Simulation summary

At the PBEsol level, ThHf2O6 (C2/m, No. 12) shows a cell volume per atom of 14.3 Å³/atom.
At the PBE level, Y2Ga3N5 (I4/mmm, No. 139) shows a cell volume per atom of 12.3 Å³/atom.
At the MACE-MPA-0 (machine-learned potential) level, D03 TaW3 shows a cell volume per atom of 16.5 Å³/atom.
At the vdW-DF-cx level, rock-salt SnTe (Fm-3m) shows a cell volume per atom of 31.4 Å³/atom. As measured, it has a volume of 31.11 Å³/atom (diffraction).
According to SevenNet-l3i5 (machine-learned potential), antifluorite Li2Se (Fm-3m, No. 225) (+1.5% (110) biaxial strain) has a cell volume per atom of 19.0 Å³/atom. Experimentally, unstrained Li2Se (Fm-3m) has a volume of 18.05 Å³/atom (diffraction).
At the PBE+D3(BJ) level, SnPtS4 (P3m1) (-1.6% uniaxial strain along [11-20]) shows a cell volume per atom of 20.4 Å³/atom.
At the r²SCAN+D3(BJ) level, ordered W0.5Mo0.5PI (Pmc21, No. 26) (-4.5% (010) biaxial strain) shows a cell volume per atom of 20.8 Å³/atom.
At the PET-OMat-S (machine-learned potential) level, ordered In0.2Ga0.8As0.2Sb0.8 (R3m, No. 160) (+1% (0001) biaxial strain) shows a cell volume per atom of 30.5 Å³/atom.
At the r2SCAN level, alpha-Li3N shows a cell volume per atom of 11.1 Å³/atom. Experimentally, Li3N (P6/mmm) has a volume of 11.36 Å³/atom (diffraction).
According to optB88-vdW, ordered Si0.5Ge0.5 (P3m1, No. 156) has a cell volume per atom of 22.1 Å³/atom.
At the SCAN level, TiPtSiGe (Pmn21, No. 31) (+3% [100] uniaxial strain) shows a cell volume per atom of 15.7 Å³/atom.
According to LDA, AlB2-type HfB2 (P6/mmm) has a cell volume per atom of 9.5 Å³/atom. Measurements on it find a volume of 9.90 Å³/atom (diffraction).
According to PBE, Cs3ClBr2 (P-6m2, No. 187) has a cell volume per atom of 48.2 Å³/atom.
According to SevenNet-l3i5 (machine-learned potential), PrVO3 (Pm-3m, No. 221) has a cell volume per atom of 12.2 Å³/atom. Experiment gives PrVO3 (Pm-3m) a volume of 11.77 Å³/atom (diffraction).
According to rev-vdW-DF2, Al2Ge4O11 (P-1, No. 2) has a cell volume per atom of 13.8 Å³/atom.
At the PBE level, L12 TiCo3 shows a cell volume per atom of 11.7 Å³/atom. Experimentally, TiCo3 (Pm-3m) has a volume of 11.38 Å³/atom (diffraction).